First-principles data

AuCu3-type lanthanum tristannide / RPBE (remark: not checked against measurements; the lattice has imaginary phonons at 295 K in one or more functionals) / electron-phonon coupling strength λ 0.929 / λ_tr 0.939 / ω_log 8.05 meV [measured: electron–phonon coupling constant = 0.8 (by McMillan's formula, experimental value quoted from Toxen et al.)]
a-SiO2 slab with 4.1 surface OH per nm², HfCl4 adsorbed on a full inhibitor layer of 1,3-dimethylimidazol-2-ylidene (bound by IMe + H* → C5H9N2*; 0.7 per nm²), 1.45 nm² cell / rev-vdW-DF2//r2SCAN+rVV10 (remark: not checked against measurements; includes a rearrangement of the surface; one patch of a glass that a learned potential made; the slab has a lower form) / molecular E_ads, negative for exothermic adsorption -1.97 eV
the gas-phase dissociative electron attachment e⁻ + AlCl2(OMe) → AlCl(OMe)⁻ + Cl / PBE0-D3(BJ)//ωB97X-D3(BJ) (remark: not checked against measurements) / thermochemical threshold at 0 K 3.03 eV
pristine iridium (111) substrate, O atom (bonded to C, and to Ir of the surface) of intact adsorbed EtCOOH, coverage 0.98 per nm² / r2SCAN on r2SCAN+rVV10 geometries / Bader atomic charge q(O) in the electronic ground state -1.16 e / Bader charge on core-ionised O, counting the hole's positive charge -0.72 e / gain in QTAIM electron population of the adsorbate due to the core hole (exaggerates the charge transfer) 0.51
reaction Si3H8* → SiH3SiH2* + SiH3* on Si-terminated C54-TiSi2(111) precovered with 10.3 Cl per nm², 1.36 nm² cell / RPBE//rev-vdW-DF2 (remark: not checked against measurements; the surface itself rearranges; the layer rearranges into a lower form than its reference; an adsorbed state may be short-lived; it may split as it lands; the layer rearranges into a higher form than its reference, and a lower one may exist; the layer has a lower arrangement that the search missed; may include a further rebuilding of the surface) / energy of reaction with all species adsorbed separately 1.57 eV
clean Si(001)-2×1, reaction PH2C(CH3)3(g) → PHC(CH3)3* + H* (dissociative adsorption) at the two atoms of one dimer (bare Si and bare Si), 2.36 nm² cell / r2SCAN+rVV10 (remark: not checked against measurements) / adsorption energy before reaction (negative if bound) -1.81 eV / ΔE_rxn from the separated reactants to the product -2.51 eV
IrAl in Pm-3m / PBEsol on rescaled r2SCAN geometries (remark: not checked against measurements) / area-normalized bulk ballistic conductance G_bal/A along [100] at 300 K 0.343 ×10¹⁵ S/m²
reaction MoCp2* + H* → Mo(Cp)* + CpH* on Mo(111) / harmonic transition-state theory on r2SCAN+rVV10//rev-vdW-DF2 (remark: the same calculation in rev-vdW-DF2 missed its lab check on barriers; the saddle is only one stage's, and another may be higher; DFT didn't follow the whole path) / log10 of the forward rate constant in site⁻¹ s⁻¹ at 200 °C and unit coverages -3.3 / log10 of the forward rate constant in site⁻¹ s⁻¹ at 300 °C and unit coverages -0.4 / log10 of the forward rate constant in site⁻¹ s⁻¹ at 400 °C and unit coverages 1.5 / log10(k_rev/s⁻¹) at 300 °C, per site at unit coverages 1.3